Simulation summary

| compound | space group | system | functional | remark | bulk modulus B [GPa] | expt. |
|---|---|---|---|---|---|---|
| zinc-blende ZnPo | - | - | r2SCAN | - | 42 | - |
| Al3AgPtCo | I4/mmm | - | PBEsol | - | 148 | - |
| CuNi3Co3 | Cm | - | MACE-MPA-0 (machine-learned potential) | - | 198 | - |
| Fe5ZrNb4 | P4/mmm | at 6 GPa | r2SCAN | - | 187 | - |
| CsHg | P-1 | - | HSE06 | - | 5 | - |
| In2CrZr3C2 | P3m1 | - | r2SCAN | - | 123 | - |
| CuK4RbAs2 | R-3m | on the lattice of RbK4CuSb2 | HSE06 | doubtful: the differences between the cells may be largely numerical noise or rounding | 6 | - |
| CaPbHgO2Cl2 | Cm | - | PBEsol | - | 47 | - |
| Co4PdFe | Pmm2 | - | PBEsol | - | 220 | - |
| GaAgKBO4 | I-4 | - | SevenNet-l3i5 (machine-learned potential) | - | 113 | - |
| CdCu2GeSe2Te2 | Fmm2 | - | PET-OMAD-S (machine-learned potential) | - | 56 | - |
| InSe | P63mc | - | rVV10 | - | 28 | InSe (R3m): bulk modulus = 34.6 GPa (the Reuss average, a lower bound, from the elastic constants) |